Calculated properties

crystal & space group & system & functional & remark & mean atomic volume [Å³ per atom] & lab value \\
\hline
rocksalt strontium oxide & - & - & r2SCAN & - & 17.3 & volume 17.01 Å³/atom (diffraction) \\
RbSmO$_2$ & R$\bar{3}$m, no. 166 & uniaxially strained by -1.5% along [0001] & PBEsol & - & 17.4 & unstrained RbSmO2 (R-3m): volume 18.23 Å³/atom (diffraction) \\
CdLa$_2$MnO$_6$ & R$\bar{3}$, no. 148 & - & r2SCAN & - & 12.9 & - \\
RuI$_3$ (ruthenium(III) iodide) & P$\bar{3}$1m, no. 162 & - & BEEF-vdW & - & 37.4 & - \\
cubic perovskite lithium barium hydride & - & - & PET-OMat-S+D3(BJ) (machine-learned potential) & - & 12.3 & - \\
Cd$_5$S$_2$SeTe$_2$ & I4mm, no. 107 & at 2 GPa & PET-OMat-S (machine-learned potential) & - & 24.1 & - \\
WMoO6 & R3m & - & HSE06 & - & 14.0 & - \\
NbFeIr$_2$ & P4/mmm, no. 123 & - & MACE-MPA-0 (machine-learned potential) & - & 14.5 & - \\
thortveitite-type scandium pyrogermanate & - & at 9 GPa & CHGNet 0.3.0+D3(BJ) (machine-learned potential) & - & 11.8 & - \\
Ba$_2$Al$_2$P$_2$O & I4/mmm, no. 139 & - & r2SCAN & - & 24.1 & - \\
AuAgF$_6$ & P312, no. 149 & - & PBEsol & - & 14.5 & - \\
Ta$_5$W$_4$Ru & P4/mmm, no. 123 & - & PBEsol & - & 16.3 & - \\
Fe$_2$Co$_2$Cu$_5$Au$_3$ & Cm, no. 8 & (001) in-plane biaxial strain of -0.5% & EAM (force field) & - & 13.0 & - \\
Ir4CuAl3 & Pmmm & - & HSE03 & - & 13.2 & - \\
Cu$_2$Cr$_3$NbS$_8$ & R$\bar{3}$m, no. 166 & - & r2SCAN & - & 17.6 & - \\
ordered Ga$_{0.5}$Al$_{0.5}$N & Cm, no. 8 & (001) in-plane biaxial strain of -2.4% & r2SCAN & - & 10.6 & - \\
PuFe$_2$Si$_2$ & I4/mmm, no. 139 & - & MACE-MPA-0 (machine-learned potential) & not the ground state & 15.3 & - \\
In2Ga2SeTe3 & R3m & -3.6% biaxial strain in the (0001) plane & PBEsol & - & 24.8 & - \\
BaCo$_2$F$_6$ & P$\bar{3}$1m, no. 162 & - & r2SCAN & - & 15.6 & - \\
Zr$_6$AlCrO$_2$ & Amm2, no. 38 & at 2 GPa & r2SCAN & - & 16.6 & - \\
MgTa3Fe8 & R3m & - & PBEsol & - & 12.6 & - \\
ordered TiTa$_{0.5}$Nb$_{2.5}$ & P4$_2$/mmc, no. 131 & - & PBEsol & - & 17.2 & - \\
Ni$_2$S & Cmcm, no. 63 & - & r2SCAN+rVV10 & - & 14.0 & - \\
Li2PbSnS2Se2 & C2 & - & PBEsol & - & 23.3 & - \\
Hg$_2$Pb$_3$S$_3$Se$_2$ & Imm2, no. 44 & - & PET-OMat-S (machine-learned potential) & - & 26.1 & - \\
Na2YScTe4 & P2/m & - & PBEsol & - & 29.4 & - \\
TiSnSe$_2$Te$_2$ & P2/m, no. 10 & - & rVV10 & - & 28.2 & - \\
PbSiP$_2$ & I$\bar{4}$2d, no. 122 & - & PET-MAD-S 1.6 (machine-learned potential) & - & 22.9 & - \\
bcc tungsten & - & uniaxially strained by -0.5% along [110] & GFN1-xTB (tight binding) & - & 17.1 & unstrained W (Im-3m): volume 15.85 Å³/atom (298 K, diffraction) \\
infinite-layer SrCuO$_2$ & P4/mmm, no. 123 & - & r2SCAN & - & 13.2 & - \\
CuGeO3 & P21/c & +3% biaxial strain in the (001) plane & PET-OMAD-S (machine-learned potential) & - & 10.6 & unstrained CuGeO3 (Pmma): volume 11.98 Å³/atom (diffraction) \\
ZrMoSn$_2$S$_8$ & C2/m, no. 12 & uniaxially strained by -1.2% along [100] & PBEsol & - & 22.2 & - \\